BaW2O6 (space group Pnnm, No. 58) by HSE06 hybrid DFT => formation enthalpy -2.36 eV/atom
rock-salt ZrN (space group Fm-3m) by DFT (PBEsol) => incompressibility 271 GPa [experimental value: bulk modulus 216 GPa (single crystal, from measured single-crystal elastic constants)]